DFT results

Compound, Space group, Functional, Remark, Result, lab value
BeBrCl, "Cmc2₁, orthorhombic", r²SCAN+rVV10, without LO-TO splitting, highest zone-center phonon 619 cm-1, -
Li₂PtF, "R3̄m, rhombohedral", PBEsol, -, phonon-limited resistivity at 300 K along the best direction 4.70 μΩ cm; ratio of the highest to the lowest resistivity by direction 46.36; phonon-limited resistivity at 77 K by Ziman's formula 1.13 μΩ cm; rise of the phonon-limited resistivity with temperature at 300 K 0.36 % per K; Drude lifetime of the electrons at 300 K 24.1 fs; plasma energy in PBEsol 5.39 eV, -
ZrW₂O₈ (zirconium tungstate), "P3̄m1, trigonal", r2SCAN, -, formation energy -2.65 eV/atom, -
CuGa₂Si₂As₅, "P1, triclinic", HSE06, -, volume 21.5 Å³/atom, -
Li₄RuH₅, "I4/m, tetragonal", r2SCAN, -, resistivity at 300 K 15.4 μΩ cm, -
Zr₆MoTe₂, "P6̄2m, hexagonal", r2SCAN, -, density 7.54 g/cm³; energy above competing phases 41 meV/atom; cohesive energy 5.41 eV/atom; states at Fermi level 0.85 per eV per atom, -
LaYAu₂, "Amm2, orthorhombic", r2SCAN, -, density 10.03 g/cm³; energy above competing phases 20 meV/atom; cohesive energy 4.63 eV/atom; states at Fermi level 0.63 per eV per atom, -
CuMg₃O₄, "Pm3̄m, cubic", r2SCAN, -, volume 9.3 Å³/atom, -
Ge₂(OH)₃F, "P31m, trigonal", r2SCAN, -, density 3.17 g/cm³; energy above competing phases 135 meV/atom; cohesive energy 3.91 eV/atom, -
zinc-blende GaSb, F-43m, r2SCAN, without LO-TO splitting, highest zone-center phonon 223 cm-1, "highest zone-centre phonon = 225.6 cm⁻¹ (zinc blende, Raman scattering)"
Cs₂SbO₂(PO₄), "Cmcm, orthorhombic", r2SCAN, -, density 4.61 g/cm³; energy above competing phases -39 meV/atom; cohesive energy 4.59 eV/atom, -
NaAlSi₂S₆, "Cc, monoclinic", r2SCAN, -, volume 24.3 Å³/atom, -